Simulation summary

r2SCAN gives rhombohedral RbHf₃TiN₅ [R3m, #160] a Wulff area fraction of the main facet family of 58 %, a Wulff shape elongation of 1, an equilibrium crystal shape (ECS) sphericity Ψ of 0.67 and an energy of formation of a 5 nm nanocrystal of -1.557 eV per atom.

r2SCAN gives the (10-12) surface of AcSn3 [P63/mmc] a surface energy of 0.52 J m-2.

r2SCAN predicts that monoclinic Li₅Ru₄O₁₂ [P2/m, #10] has a formation energy from the elements of -1.54 eV per atom.

r2SCAN predicts that the (001) face of monoclinic Y₂ThNi₂ [C2/m, #12] (spin polarization neglected) has a vacuum work function of 3.29 eV.

r2SCAN gives fergusonite YNbO₄ [C2/c, #15] a V/N of 12.3 A^3/atom. Measurements on it find a volume of 12.36 Å³/atom (diffraction).

r2SCAN predicts that monoclinic LiLu₂CuSe₄ [P2₁/c, #14] has a ρ_calc of 6.66 g/cm³, a ΔE vs. competing phases of 42 meV/atom and an E_coh per atom of 4.63 eV per atom.

r2SCAN+rVV10 gives triclinic HfGe₂MoTe₃O₂F₁₆ [P1, #1] a formation energy from the elements of -2.54 eV per atom.

r2SCAN gives tetragonal Zn₄N₂BrCl [I4̄2m, #121] a net spin moment of 0.00 μ_B/atom.

r2SCAN predicts that the (110) surface of MgZr3N [Pm-3m] has a surface energy of 2.05 J m-2.

the study of adsorption in BEEF-vdW (on RPBE's structures) predicts that the (100) face of monoclinic Ir₃PtSn₄ [P2₁/c, #14] (slab: large) has a BEEF-vdW ensemble spread of the H* binding energy of 0.09 eV, a BEEF-vdW ensemble spread of the S* binding energy of 0.10 eV and a BEEF-vdW ensemble uncertainty in the adsorption energy difference between H and S of 0.05 eV.

the study of a defect (r2SCAN, along one configuration coordinate) gives a carbon-for-nitrogen substitution (C_N) in orthorhombic PaON [Pnma, #62] a width of the acceptor-related luminescence band at room temperature of 0.39 eV and a HR factor of the defect of 7.4.

r2SCAN predicts that tetragonal RbNbO₃ [P4mm, #99] has a bulk elastic modulus of 62 GPa.

r2SCAN predicts that a single gallium impurity atom in cubic TiGe [Fm3̄m, #225] has a solution energy of Ga of 0.62 eV, a dissolution energy of gallium at saturation of 0.71 eV, a misfit volume of Ga of 0.1 Å³ and a heat of solution at saturation minus that from the element of 0.09 eV.

r2SCAN+rVV10 predicts that triclinic Mg₈Hg₂AlMoTe₁₂ [P1, #1] has a V/N of 33.3 A^3/atom.

r2SCAN+rVV10 predicts that rhombohedral RbLa₄Sb₃S₂ [R3m, #160] has a formation energy from the elements of -1.75 eV per atom.

r2SCAN predicts that monoclinic HgIr₂S₅ [C2/m, #12] has a V/N of 20.7 A^3/atom.

HSE06 with spin-orbit coupling where it matters, averaged at 300 K, over all directions predicts that monoclinic AgCuMgSiTe₃Se [Pc, #7] (carriers: holes) has an average effective mass of holes with the HSE06 hybrid functional of 0.50 mₑ.

r2SCAN gives the (131) face of monoclinic Nb₂Mo₄C₅ [C2/m, #12] a vacuum work function of 4.05 eV.

BEEF-vdW predicts that CaNdTl2 [P4/mmm] has a ρ_calc of 8.03 g/cm³ and a N(EF) of 0.64 per eV per atom.

r2SCAN+rVV10 predicts that orthorhombic AgSi₂P₃ [Cmc2₁, #36] has a bulk elastic modulus of 96 GPa.

r2SCAN predicts that Fe2Ni2N [P4/mmm] has a highest magnetic moment on any atom of 2.62 μ_B, a μ0M of 1.50 T, a magnitude of the spin polarisation P at the Fermi energy of 58 % and an energy of the lowest non-ferromagnetic order relative to the ferromagnetic state of 98 meV per magnetic atom.

r2SCAN predicts that the (001) face of tetragonal W₂Ge [P4/mmm, #123] (slab: large) has a r2SCAN-calculated adsorption energy E_ads for H₂O of -0.28 eV, a r2SCAN-calculated adsorption energy E_ads for NH₃ of -0.69 eV and a r2SCAN adsorption energy difference (H₂O minus NH₃) of 0.41 eV.

r2SCAN+rVV10 predicts that triclinic HoSbO₄ [P1̄, #2] has a DOS effective mass of electrons mde of 0.49 mₑ, a density of states effective mass of holes mdh of 11.71 mₑ, a minimum energy separation to the next conduction band for states near the CBM of 1.61 eV, a m*e along the lightest axis of 0.45 mₑ, a maximum directional electron effective mass of 0.57 mₑ and a magnitude of the exchange splitting of the conduction band edge of 0.00 eV.

HSE06+D3 predicts that orthorhombic perovskite CdTiO₃ [Pnma, #62] has a calculated Eg of 3.81 eV. In the lab, CdTiO3 (Pnma) shows a band gap of 2.8 eV (powder, diffuse reflectance).